First-principles data

B2 F2 O3 Pb1 in P31m was studied in r2SCAN+rVV10, where its lattice parameter a equals 4.511 angstrom, its c equals 4.626 angstrom, its volumetric mass density equals 6.412 g/cc and its mean nearest-neighbour distance equals 1.582 angstrom. Cu4 Mo1 in I4/m was studied in GGA-PBEsol, where its formation energy equals 0.31 eV atom⁻¹. In experiments on BaVS3 (P63/mmc), the volume is 21.97 Å³/atom (diffraction). Within PET-OMat-S (machine-learned potential), BaVS3 in Pm-3m is found to have an atomic volume of 21.5 Å^3/atom. Ni2 Ti1 Zn3 in P4/mmm was studied in GGA-PBEsol (remark: without LO-TO splitting), where its ω_max(Γ) equals 262 cm-1. Within HSE, InGaAlSb3 in Cm (+3% uniaxial strain along [001]) (remark: without LO-TO splitting) is found to have an ω_max(Γ) of 312 cm-1. Ba2 Cd1 F6 in I4/mmm was studied in r2SCAN+D3(BJ), where its calculated VBM–CBM gap equals 4.71 eV. Within LDA, Fe3 Ga1 In2 in P4/mmm (remark: doubtful: it relaxed to a cell whose proportions differ from the given one's by over 8%) is found to have a magnetic moment per atom of 0.60 μB per atom. Within optPBE-vdW, Co1 Si1 Zr1 in Pnma (ε_biax = -1.2% in the (010) plane) is found to have a DOS near EF (about ±0.4 eV) of 0.744 states/eV per atom, a strain energy Es of 3.918 meV atom⁻¹ and a direction-averaged in-plane stress σip (positive for tension) of -3.466 GPa. Within mTASK, Cd3 In4 in R-3m (pressure: 3 GPa) is found to have a calculated VBM–CBM gap of 0.00 eV. Ag1 Cd1 Cs1 Se2 in I-4m2 was studied in evGW0@r2SCAN, where its calculated VBM–CBM gap equals 2.01 eV. Within GGA-PBEsol, Au2 Mg3 Zn1 in Cmmm is found to have a DOS near EF (about ±0.2 eV) of 0.266 states/eV per atom. Co1 Nb6 in I4/mmm (-0.75% uniaxial strain parallel to [001]) was studied in GGA-PBEsol, where its atomic volume equals 16.3 Å^3/atom. Within r2SCAN+rVV10, Au1 Cl4 Tl1 in C2/m (at the lattice parameters of AuTlBr4) is found to have a mean nearest-neighbour distance of 2.473 angstrom and a d_avg (Cl site to first-shell neighbours) of 2.305 angstrom. Within PET-OMAD-S (machine-learned potential), Ga4Al3P6As in R3m (+1% biaxial strain in the (10-10) plane) is found to have a strain energy Es of 1.940 meV atom⁻¹ and a direction-averaged in-plane stress σip (positive for tension) of 1.502 GPa. Within B3PW91, Bi2Si3O9 in P63/m is found to have a calculated VBM–CBM gap of 5.37 eV. Within GGA-PBEsol, Pt4Ag2InGa in P4/mmm is found to have a DOS near EF (about ±0.4 eV) of 0.283 states/eV per atom.